Calculated properties

Calculations on BeZnSe2 (P3m1) with PBE yield a cell volume per atom of 20.4 Å³/atom. Calculations on ScTaGeO (P-6m2) with MACE-MPA-0 (machine-learned potential) yield a cell volume per atom of 14.4 Å³/atom. With LDA, we obtain for cubic LaBe (Pm3̄m) (remark: without LO-TO splitting) a highest Γ-point phonon frequency of 313 cm-1. Calculations on SrCaTi2O6 (I-42m) (-0.8% biaxial strain in the (001) plane) with PBEsol (remark: doubtful) yield an electron effective mass of 0.84 m_e. Calculations on orthorhombic MnFeCoNi₅ (Pmm2) (+1% biaxial strain in the (001) plane) with MACE-MPA-0 (machine-learned potential) yield an E_strain of 1.662 meV per atom and a mean in-plane normal stress in the tension-positive convention of 2.296 GPa. Calculations on monoclinic InAlNSb (Cm) with rVV10 yield a density of states N(E) averaged over approximately EF ± 0.2 eV of 0.254 states/eV per atom. Calculations on monoclinic TaVO₅ (Pm) (at 5 GPa) with PBE yield a cell volume per atom of 12.2 Å³/atom. When TaVO5 (Pnma) at ambient pressure is measured, the volume is 16.19 Å³/atom (diffraction). With LDA, we obtain for orthorhombic MnVO₄ (Cmcm) (-1.5% uniaxial strain along [100]) a calculated band gap of 0.00 eV. With PET-MAD-S 1.6 (machine-learned potential), we obtain for C40 chromium disilicide (-1.2% uniaxial strain along [0001]) (remark: without LO-TO splitting) a highest Γ-point phonon frequency of 484 cm-1. In the lab, CrSi2 (P6222) shows a highest zone-centre phonon of 456 cm⁻¹ (the highest Raman-active mode, at 295 K, by Raman spectroscopy, on a single crystal). With PBEsol, we obtain for LiNbO3 (C2/m) (+1.6% uniaxial strain along [010], other dimensions held) an avg. NN distance rNN of 1.965 Å, a shortest Li–neighbor distance in the first coordination shell of 2.024 Å and a longest center-to-vertex distance in the Li coordination polyhedron of 2.089 Å. With r2SCAN, we obtain for TaNb3As2P2 (Pmm2) (-1.2% biaxial strain in the (001) plane) (remark: doubtful) a density of states N(E) averaged over approximately EF ± 0.2 eV of 0.110 states/eV per atom. With r2SCAN, we obtain for rhombohedral ordered Cd₀.₅Mg₀.₅CS₃ (R3̄) (-0.5% biaxial strain in the (0001) plane) a hole eff. mass (directional harmonic avg.) of 1.120 m_e, an E_strain of 0.374 meV per atom and a mean in-plane normal stress in the tension-positive convention of -0.583 GPa. With PW91, we obtain for trigonal ordered Ga₀.₅Al₀.₅N (P3m1) a cell volume per atom of 11.3 Å³/atom. With PBEsol, we obtain for orthorhombic ordered In₀.₂₅Sc₀.₇₅N (Pmn2₁) (on the lattice of InGa3N4) an avg. NN distance rNN of 1.983 Å and an avg. NN distance at the Sc site (4 neighbors) of 1.983 Å. Calculations on hexagonal Ba₂PtAuAs₂ (P6̄m2) (+1.5% biaxial strain in the (11-20) plane, other dimensions held) with PBEsol yield a calculated band gap of 0.00 eV. With PBE, we obtain for a sheet of SnSSe an ionisation energy of 6.20 eV. Calculations on Sr2HfZrO6 (Fm-3m) (at 3 GPa) with PBEsol yield an electron effective mass of 0.47 m_e. Calculations on hexagonal NaNbSeS (P6̄m2) (-0.75% uniaxial strain along [0001]) with LDA yield an a of 3.414 Å, a lattice constant c of 14.25 Å, a D_calc of 5.240 g/cm3, an avg. NN distance rNN of 2.582 Å, a shortest Na–neighbor distance in the first coordination shell of 2.752 Å and a longest center-to-vertex distance in the Na coordination polyhedron of 2.843 Å. Calculations on cubic KLaTi₂O₆ (Fm3̄m) with PET-OMAD-S (machine-learned potential) yield a ΔE relative to the P4/mmm ordered structure (33% unlike pairs) of 10.56 meV per atom. Calculations on α-zirconium with r2SCAN (remark: doubtful) yield a mean carrier speed at the Fermi energy of 3.384 10⁵ m/s. With r2SCAN, we obtain for tetragonal CsScBr₂Cl (P4/mmm) (+0.75% biaxial strain in the (110) plane) a density of states N(E) averaged over approximately EF ± 0.2 eV of 0.536 states/eV per atom. With PBE, we obtain for BaPbRu2O6 (Imm2) a density of states N(E) averaged over approximately EF ± 0.2 eV of 0.416 states/eV per atom, a spin polarisation of the electronic states near the Fermi level of -34.33 % and a largest single-site spin moment (m_max) of 1.307 μB. With WC, we obtain for tetragonal MnFe₂Al (I4/mmm) (-1% biaxial strain in the (100) plane) (remark: doubtful) a largest single-site spin moment (m_max) of 2.110 μB. With PBEsol, we obtain for La2MnSnO6 (C2/m) (remark: doubtful) a hole eff. mass (directional harmonic avg.) of 1.172 m_e.